Crystal, Space group, System, Theory, Remark, Result, experiment
Hf₄Co₂NiPd, Pmm2, -, PET-OMat-S (machine-learned potential), -, formation energy -0.5 eV/atom, -
CoPtPdCu, P4mm, 120° spiral spin structure, GGA-PBEsol, -, calculated E_gap 0.0 eV, -
C₁₂H₁₂N₂Te₂, P1̄, -1.5% [001] uniaxial strain, r2SCANh, -, calculated E_gap 2.1 eV, -
MgIn₂SiN₄, I4̄2m, "(001) biaxial strain, ε = +1.6%", HSE, -, calculated E_gap 2.4 eV, -
CoPt₃, C2/m, parallel magnetic moments, r²SCAN, -, net spin moment 0.8 Bohr magnetons per atom, Co0.25Pt0.75 (Pm-3m): saturation moment per atom = 0.7 μB
PtF4, I41md, +1.5% uniaxial strain along [110], HSE, -, calculated direct band gap 3.393 eV, -
Al5Ga3N4As4, R3m, -, GGA-PBEsol, -, V/N 16 Å3/atom, -
CBrN, I4mm, at 2 GPa, HSE06+D3, -, calculated direct band gap 5.867 eV; median energy of optical transitions 10.23 eV, -
ordered LaP₀.₅As₀.₅, Imma, -, PET-OMat-S (machine-learned potential), -, GH 38.27 GPa; E_VRH 96.60 GPa; maximum phonon frequency at Γ (simulation cell) 242.5 cm-1; energy relative to the ordered R3̄m structure 2.829 meV/atom; ν_VRH 0.262; polycrystalline longitudinal sound velocity 4.625 km s⁻¹, -
LaMnGe, Pmmn, spins up-down-up-down, GGA-PBEsol, -, net spin moment 0.0 Bohr magnetons per atom, -
NiAs-type AlAs, -, "(0001) biaxial strain, ε = +1%", r²SCAN, -, out-of-plane strain normal to (0001) -0.548 %, -
Cd₃Se₂Te, P31m, -, GGA-PBEsol, -, calculated E_gap 0.4 eV, -
K₂BaIrO₄, I4̄m2, -, r2SCAN0, -, net spin moment 0.0 Bohr magnetons per atom, -
FeCo5Ga6, Immm, -, DFT-LDA, doubtful: it includes the strain energy of another functional's geometry, formation energy -0.3 eV/atom, -
HfCuGa₂, Cmcm, at p = 8 GPa, r²SCAN, -, longest Ga bond length in the first coordination shell 3.180 Å; ΔV/V0 -5.339 %, -
Pt₅LiAg₂, I4/mmm, -, r²SCAN, -, lattice parameter along the a axis 3.911 Å; lattice constant c 15.93 Å; D_calc 16.33 g cm⁻³; ⟨dNN⟩ 2.709 Å; minimum distance from Ag to its nearest neighbors 2.766 Å; longest Ag bond length in the first coordination shell 2.902 Å, -
TiAl3Cu12, Fmm2, +0.5% uniaxial strain along [100], EAM (force field), doubtful: it relaxed to a cell whose proportions differ from the given one's by over 8%, V/N 13 Å3/atom, -
LiYbSe₂, R3̄m, at the lattice parameters of LiYbS₂, BEEF-vdW, -, elastic-constant Debye temperature TD 306.2 K, -
In2CoNi9, P4/mmm, -, r²SCAN, -, calculated E_gap 0.0 eV, -
MoMnFeZn, F4̄3m, -, PBEsol+SOC, -, density of states within about 0.2 eV of the Fermi energy 0.941 states/eV per atom; largest atomic spin magnetic moment 0.725 μ_B; largest orbital moment magnitude on any atom 0.023 μ_B, -
Mg₃MnO₄, Pmmm, "(010) biaxial strain, ε = +1.6%", HSE, -, calculated E_gap 3.7 eV, -
VCu₂, Cmcm, -, PBEsol+DMFT, -, calculated E_gap 0.0 eV, -
tetragonal SiS₂, I4̄2d, at p = 1.5 GPa, HSE, -, calculated direct band gap 4.134 eV; orientationally averaged effective hole mass (harmonic average) 1.032 m_e, -
CdAl2SnO6, P-3m1, -, r2SCAN+rVV10, doubtful: it includes the strain energy of another functional's geometry, formation energy -2.3 eV/atom, -
SnTe2, Pa-3, +3% biaxial strain in the (111) plane, PET-OMat-S (machine-learned potential), -, strain energy 5.833 meV/atom; ⟨σ∥⟩ (tension positive) 0.851 GPa, -
C8H4I2O2, C2/c, -, r2SCAN+D3(BJ), -, V/N 15 Å3/atom, -
phenanthrene (C₁₄H₁₀), -, at p = 4 GPa, HSE06+BSE, -, binding energy of the lowest Q = 0 exciton 0.665 eV; refractive index at 589 nm including excitonic effects 2.231, -
gamma TiAl, -, +2.25% [110] uniaxial strain, r2SCAN+rVV10, -, density of states within about 0.2 eV of the Fermi energy 0.819 states/eV per atom; avg. Fermi velocity vF 3.994 10⁵ m/s; strain energy 3.563 meV/atom; uniaxial stress σ (positive in tension) 3.294 GPa, -
AlNb4Mo5, P4/mmm, -, GGA-PBEsol, -, V/N 16 Å3/atom, -
ordered In₀.₅Al₀.₅P₀.₅As₀.₅, P3m1, -, optB88-vdW, -, elastic stiffness constant C13 31.04 GPa; elastic stiffness constant C33 134.5 GPa; elastic stiffness constant C44 27.35 GPa; ν_VRH 0.273; empirically estimated Vickers hardness 5.036 GPa; polycrystalline longitudinal sound velocity 5.092 km s⁻¹, -
BaZnPbGa₂, Imm2, -, r2SCAN+SOC, -, V/N 25 Å3/atom, -
ScRhPb, Pnma, -, MACE-MPA-0 (machine-learned potential), -, B0 78 GPa, -